Simulation summary

Ca2ZnGe3H2 in Pm, -0.8% biaxial strain in the (100) plane
functional: PBE
V/N: 17.7 Å³ per atom

K2NaCl3 in P-3m1, ε_biax = +1.5% in the (0001) plane
functional: MACE-MPA-0 (machine-learned potential)
V/N: 29.8 Å³ per atom

K4ZnAsP in R3m, ε_[11-20] = +1.5%, uniaxial
functional: MACE-MPA-0 (machine-learned potential)
V/N: 36.1 Å³ per atom

Sr4N2O in I4/mmm
functional: PBE
V/N: 22.0 Å³ per atom

L10 TiGa, ε_[001] = +2.4%, uniaxial
functional: PBEsol
V/N: 15.2 Å³ per atom

CrPt2CoO4 in C2/m, +0.75% biaxial strain in the (001) plane
functional: SevenNet-0 (machine-learned potential)
remark: doubtful: it relaxed to a cell whose proportions differ from the given one's by over 8%
V/N: 12.0 Å³ per atom

CuO in P42/mmc, -2.25% biaxial strain in the (001) plane
functional: LDA
V/N: 10.1 Å³ per atom
lab value: unstrained CuO (C2/c): volume = 10.13 Å³/atom (diffraction)

wurtzite SiGe in P63mc
functional: r2SCAN
V/N: 21.4 Å³ per atom

AlInN2 in R3m
functional: PBEsol
V/N: 12.9 Å³ per atom

CaH2GeO4 in I-42d, pressure: 6 GPa
functional: optB88-vdW
V/N: 9.9 Å³ per atom

Pb2SSe in Fd-3m
functional: PBE
V/N: 28.5 Å³ per atom

thiogallate-type cadmium aluminum sulfide, ε_biax = +1% in the (110) plane
functional: PET-MAD-S 1.6+D3(BJ) (machine-learned potential)
V/N: 22.5 Å³ per atom
lab value: unstrained CdAl2S4 (I-4): volume = 22.82 Å³/atom (diffraction)

Al4GaN5 in R3m
functional: PET-MAD-S 1.6 (machine-learned potential)
V/N: 10.6 Å³ per atom

Sr2NiCoO6 in P4/mmm, ε_biax = -3.6% in the (100) plane
functional: PBEsol
V/N: 10.4 Å³ per atom

silicon(IV) oxide (SiO2) in P6322
functional: r²SCAN+D3(BJ)
V/N: 15.4 Å³ per atom
lab value: SiO2 (P3221): volume = 12.58 Å³/atom (298 K, diffraction)

ScInN2 in P2/m
functional: PET-MAD-S 1.6 (machine-learned potential)
V/N: 11.9 Å³ per atom